Simulation summary

r²SCAN gives Ti$_2$CGe MAX phase (under uniaxial strain of +3% in the [0001] direction) a mean atomic volume of 13.5 Å3/atom.

PET-MAD-S 1.6 (machine-learned potential) gives rhombohedral Al$_2$PAs in R3m a mean atomic volume of 21.7 Å3/atom.

HSE06+D3(BJ) gives hexagonal GaN in P6$_3$/mmc a computed direct band gap of 2.570 eV. Experiment gives GaN (P63mc) a band gap of 3.3 eV (298 K).

LDA gives PbZnTe2 in P63mc a lowest optical phonon frequency at Γ (imaginary shown as negative) of 19.04 cm^-1.

SevenNet-l3i5+D3(BJ) (machine-learned potential) gives rhombohedral LaLuO$_3$ in R$\bar{3}$c (remark: without LO-TO splitting) a highest phonon wavenumber at q = 0 (without LO–TO splitting) of 659 cm^-1.

GGA-PBEsol gives Si2GeO6 in C222 (+2% biaxial strain in the (001) plane) (remark: doubtful) a directionally averaged hole effective mass (harmonic mean) of 2.599 mₑ.

SevenNet-0 (machine-learned potential) predicts that trigonal K$_2$CoNiO$_4$ in P$\bar{3}$m1 has a lowest optical phonon frequency at Γ (imaginary shown as negative) of 51.24 cm^-1.

GGA-PBEsol gives orthorhombic InGa$_2$As$_3$ in Imm2 (biaxial ε$_∥$ = -0.5%, (010) plane) a lowest optical phonon frequency at Γ (imaginary shown as negative) of 56.11 cm^-1.

LDA predicts that AlB3N4 in Pmm2 (at 2 GPa) has a mean atomic volume of 9.2 Å3/atom.

GGA-PBEsol predicts that FeCoO2 in P3m1 (+1.5% uniaxial strain along [0001], other dimensions held) has a mean nearest-neighbor separation of 2.107 Å, a minimum first-shell distance around Co of 2.093 Å and a maximum first-shell Co–neighbour separation r$_{max}$ of 2.136 Å.

GGA-PBE predicts that La3Re2O10 in C2/m (-2.25% biaxial strain in the (001) plane) (remark: doubtful: the average over energy may be far from the value at the Fermi level itself, and can even change the other way) has a mean density of states in a window of roughly ±0.4 eV centred on E$_F$ of 0.192 states/eV per atom.

MACE-MPA-0 (machine-learned potential) predicts that monoclinic LiAg$_3$Rh$_2$O$_6$ in C2/m (under uniaxial strain of +1.5% in the [001] direction) has a total energy per atom referenced to zero strain of 1.314 meV/atom and a stress along the uniaxial loading direction (positive for tension) of 2.197 GPa.

GGA-PBE predicts that brookite TiO2 in Pbca (-1.5% biaxial strain in the (001) plane) has a unit cell dimension a of 5.101 Å, a b of 9.125 Å, a cell length c of 5.589 Å, a volumetric mass density of 4.079 g/cm³, a mean nearest-neighbor separation of 1.877 Å and a minimum first-shell distance around Ti of 1.860 Å. Experimentally, TiO2 (oP24, Pbca) has a = 9.19 Å (on the paper's own axes). Experimentally, unstrained TiO2 (brookite, Pbca) has a density of 4 g/cm³.

GGA-PBE predicts that orthorhombic NiSi in Pmmn (+3.6% biaxial (001) strain at constant perpendicular cell length) has a computed E$_{gap}$ of 0.00 eV. In the lab, unstrained NiSi (Pnma) shows a band gap of 0 eV (a metal, no gap).

MACE-MPA-0 (machine-learned potential) predicts that B2 TaW has a compression modulus of 294 GPa.

r²SCAN+D3(BJ) predicts that WMo2ReS8 in Cm (-4.5% uniaxial strain along [010], other dimensions held) has a mean nearest-neighbor separation of 2.377 Å, a minimum first-shell distance around Re of 2.370 Å and a maximum first-shell Re–neighbour separation r$_{max}$ of 2.388 Å.

GGA-PBEsol gives monoclinic Na$_5$YSe$_2$S$_2$ in P2$_1$ a computed direct band gap of 2.622 eV.

GGA-PBE predicts that wurtzite BAs in P6$_3$mc has an E$_{form}$ of 0.01 eV per atom.

r²SCAN predicts that orthorhombic Ta$_2$VC$_3$ in Immm (biaxial ε$_∥$ = -1.2%, (001) plane) has a unit cell dimension a of 3.062 Å, a b of 4.335 Å, a cell length c of 9.362 Å, a volumetric mass density of 11.99 g/cm³, a mean nearest-neighbor separation of 2.164 Å and a minimum first-shell distance around V of 2.160 Å.

MEAM (force field) predicts that tetragonal Mn$_2$FeNi in P4/mmm (biaxial ε$_∥$ = -1.5%, (100) plane) has a total energy per atom referenced to zero strain of -1.583 meV/atom and a mean in-plane stress σ$_∥$ (positive = tensile) of 1.940 GPa.

SevenNet-0 (machine-learned potential) predicts that MgLaScO4 in I4mm has a mean atomic volume of 12.6 Å3/atom.

GGA-PBEsol gives orthorhombic Zr$_2$PtNi in Amm2 a maximum first-shell Ni–neighbour separation r$_{max}$ of 2.900 Å.

r²SCAN predicts that monoclinic Li$_7$VAs$_4$ in C2/c has a computed E$_{gap}$ of 1.17 eV.

GGA-PBEsol predicts that orthorhombic YScGaN$_3$ in Imm2 (P = 15 GPa) has a computed direct band gap of 1.393 eV.